CoNi3Si8 (Pmmm) by PBEsol -> DOS within ~0.4 eV of EF 0.204 states/eV per atom
Al5 In1 (C2/m), neutral In vacancy defect, 36-atom cell by PBEsol -> DOS within ~0.4 eV of EF 0.423 states/eV per atom
bromargyrite (silver(I) bromide) by PBEsol -> volume 22.9 A^3/atom [observed: volume = 24.07 Å³/atom (diffraction)]
ordered Si0.5Ge0.5C (P-4m2) by PBE -> VRH shear modulus G 165.2 GPa, VRH Young's modulus 385.1 GPa, mixing enthalpy with respect to F-43m SiC and F-43m GeC 8.615 meV per atom, Voigt-Reuss-Hill Poisson ratio ν_VRH 0.166, isotropic aggregate VP 9.495 km/s, transverse wave speed cT in a polycrystalline solid 6.009 km/s
trirutile-type lithium hexafluorotitanate, (001)-oriented surface, 13.6 Å film by r2SCAN+D3(BJ)-ATM -> ionisation energy 8.80 eV
C1 N1 Ta1 W1 (Pmm2), Bi at the Ta position, 12.5% Bi by PBE -> DOS within ~0.4 eV of EF 0.177 states/eV per atom
In3Al3P2Sb4 (P3m1), neutral P vacancy (next to 4 Al), 36-atom cell, from the pure elements by SevenNet-l3i5 (machine-learned potential) -> energy of formation 2.80 eV
O4 Pb1 Sn3 (Pmm2), two-dimensional (2D) nanosheet, 1 layer by PBE+D3(BJ) -> formation energy per atom -1.20 eV atom⁻¹